With PBE+D3(BJ), we obtain for MoPBr (P-6m2) (in the MoAsBr lattice) a density of states within about 0.2 eV of the Fermi level of 1.032 states/eV per atom. With r2SCAN, we obtain for Sr (C2/m) an energy relative to the fcc structure of 2.63 meV/atom, a Poisson's ratio (Hill average) of 0.290, a longitudinal speed of sound in a polycrystal of 2.847 km/s, a transverse speed of sound in a polycrystal of 1.548 km/s and an elastic Debye temperature of 133.6 K. Experiment gives Sr (Fm-3m) a Poisson's ratio of 0.284. Experiment gives Sr (fcc) a Debye temperature of 147 K (low-temperature value). Experiment gives Sr (fcc, Fm-3m) a transverse speed of sound of 1530 m/s, or 1.53 km/s (298 K). Experiment gives Sr (α (Cu type, fcc), Fm-3m) a longitudinal speed of sound of 2780 m/s, or 2.78 km/s. With r2SCAN, we obtain for anti-NiAs-type NbN a lattice constant a of 2.926 Å, a lattice constant c of 5.847 Å, a density of 8.189 g/cm³, a mean distance to the nearest neighbour of 2.234 Å, a shortest distance from Nb to its first shell of neighbours of 2.234 Å and a longest distance from Nb to its first shell of neighbours of 2.234 Å. As measured, it has a = 2.968, c = 5.549 Å (δ', anti-NiAs type, 298 K). As measured, NbN (B1 (NaCl), Fm-3m) has a density of 8.43 g/cm³. Calculations on intermetallic Pt3Cu (Pmmm) with AM05 yield a volume of 14 Å³ per atom. Calculations on HfSi4C5 (I-4m2) with PBEsol yield an electron effective mass of 0.29 electron masses. Calculations on intermetallic Ni3Cu3Al2 (R-3m) with PBE yield a formation energy of -0.3 eV per atom. Calculations on WSSe (Cm) with PET-OMAD-S+D3(BJ) (machine-learned potential) yield a volume of 18 Å³ per atom. With PBEsol, we obtain for barium strontium palladium oxide (BaSrPdO3) (Imm2) (external pressure of 6 GPa) a longest distance from Ba to its first shell of neighbours of 2.744 Å and a change in volume of -5.154 %. Calculations on iron cobalt silicide (Fe3Co3Si2) (R3m) with BLYP yield a magnetic moment of 1.3 μB per atom. In experiments on Fe1.5Co1.5Si (alloy, Fm-3m), the saturation moment per atom is 1.405 μB (1.8 K, SQUID magnetometry). Calculations on molybdenum arsenide (MoAs) (P63/mmc) with LDA yield a volume of 16 Å³ per atom. With HSE06, we obtain for GeSc2Se2Te2 (I-4m2) (+2% (001) biaxial strain) a calculated band gap of 1.2 eV. With SevenNet-l3i5+D3(BJ) (machine-learned potential), we obtain for HfTiF8 (P2) a shear modulus (Hill average) of 9.18 GPa, a Young's modulus (Hill average) of 22.84 GPa and a Poisson's ratio (Hill average) of 0.245. With PBE+D3(BJ), we obtain for ZrCl4 (P2/c) a density of 2.809 g/cm³, a mean distance to the nearest neighbour of 2.395 Å, a lattice constant a of 6.323 Å, a lattice constant b of 7.407 Å, a lattice constant c of 6.208 Å and a β of the conventional cell of 108.6 °. Experiment gives it a density of 2.8 g/cm³ (monoclinic) and a = 6.361, b = 7.407, c = 6.256 Å (X-ray diffraction, on the paper's own axes). With PBEsol, we obtain for intermetallic NiCuAl (Cm) (+1.2% [001] uniaxial strain) a density of states within about 0.2 eV of the Fermi level of 0.508 states/eV per atom. Calculations on a sheet of nickel selenide (NiSe) (biaxially strained in plane by +4%) with PBEsol yield a mean distance to the nearest neighbour of 2.316 Å, a height between the outermost atoms of 2.422 Å, a shortest distance from Ni to its first shell of neighbours of 2.316 Å and a longest distance from Ni to its first shell of neighbours of 2.792 Å. With PBEsol, we obtain for CoCu (P63/mmc) (-0.8% uniaxial strain along [1-100]) a volume of 11 Å³ per atom. With PBE, we obtain for scandium yttrium aluminum nitride (Sc2Y3AlN6) (P2/m) a mean distance from the Y site to its 6 nearest neighbours of 2.385 Å. With PBE+D3(BJ), we obtain for Mg4H2O5 (P-3m1) (+1% [1-100] uniaxial strain) an energy relative to the unstrained cell of 0.612 meV/atom and a uniaxial stress, positive in tension of 2.319 GPa. Calculations on a sheet of Ca2FeO3Cl (biaxially strained in plane by +1%) with r2SCAN yield a density of states within about 0.2 eV of the Fermi level of 0.088 states/eV per atom, a spin polarisation near the Fermi level of -29.51 % and a largest spin moment on one atom of 3.960 μB. Calculations on FeCuSi2 (Pmn21) (at 6 GPa) with PBEsol yield a density of states within about 0.2 eV of the Fermi level of 0.573 states/eV per atom. With PBEsol, we obtain for ordered ZnS0.5Te0.5 (R3m) a volume of 23 Å³ per atom. Calculations on indium gallium phosphide (In2GaP3) (Imm2) with PBE (remark: without LO-TO splitting) yield a highest zone-center phonon of 346 cm⁻¹. With PET-OMAD-S (machine-learned potential), we obtain for intermetallic AuAgZn6 (R-3m) (remark: without LO-TO splitting) a highest zone-center phonon of 176 cm⁻¹. With r2SCAN, we obtain for K6PbNiO5 (P-1) a magnetic moment of 0.2 μB per atom. With PBE, we obtain for ZnAg2Ge (Fm-3m) a volume of 18 Å³ per atom. With HSE06, we obtain for ordered Sn0.25Ge0.75Se0.75Te0.25 (Pm) a calculated smallest direct gap of 1.097 eV. With PBEsol, we obtain for La3Al3N2O6 (Cm) (-1.5% [010] uniaxial strain) a lattice constant a of 12.20 Å, a lattice constant b of 5.758 Å, a lattice constant c of 7.177 Å, a density of 4.980 g/cm³, a mean distance to the nearest neighbour of 1.910 Å and a shortest distance from La to its first shell of neighbours of 2.299 Å. With WC, we obtain for intermetallic CoNiAl2 (P2/m) (-1.5% (010) biaxial strain) a magnetic moment of 0.1 μB per atom. Calculations on perovskite-type RbNbO3 (Amm2) with PET-OMat-S (machine-learned potential) yield a volume of 15 Å³ per atom. In the lab, it shows a volume of 13.63 Å³/atom (300 K, diffraction). Calculations on lead bismuth tantalum oxide (Pb2BiTaO6) (Pmna) with vdW-DF-C09 yield a lowest optical phonon at the zone centre (negative if imaginary) of -153.6 cm⁻¹. With PET-OMat-S (machine-learned potential), we obtain for Al2GaP2As (Cm) a lowest optical phonon at the zone centre (negative if imaginary) of 74.65 cm⁻¹. Calculations on HfO2 (P42/nmc) with PBE (remark: without LO-TO splitting) yield a highest zone-center phonon of 648 cm⁻¹. Measurements on HfO2 (P21/c) find a highest zone-centre phonon of 773 cm⁻¹ (Raman scattering).